Simulation summary

HSEsol run on perite BiPbO2Cl finished: theoretical minimum vertical band gap = 3.016 eV; vs lab value: optical gap = 2.45 eV (at an unstated temperature, by diffuse reflectance, on a powder)
r2SCAN run on RhAsSe [P2_13] finished: atomic volume = 17.7 Å3/atom
r2SCAN run on HfZrV10 [C2/m], +1.6% biaxial strain in the (001) plane, other dimensions held finished: average nearest-neighbor distance ⟨dNN⟩ = 2.532 Å, smallest first-neighbour distance of zirconium = 2.768 Å, distance from Zr to its farthest first-shell neighbor = 3.150 Å
HSE06 run on Zr4Ti2B3C [C2] finished: atomic volume = 15.2 Å3/atom
HSE06 run on Pt2IrV3 [C2/m] finished: formation energy from the elements = -0.66 eV per atom
PBEsol run on CaAg3Ga2 [Cmmm], +1% biaxial strain in the (001) plane (remark: without LO-TO splitting) finished: highest Γ-point phonon frequency = 222 cm^-1
LDA run on ordered In0.75Ga0.25As [P-4m2] finished: formation energy from the elements = -0.22 eV per atom
DD-PBE0 run on Na2LaO6I [R-3] finished: theoretical minimum vertical band gap = 6.009 eV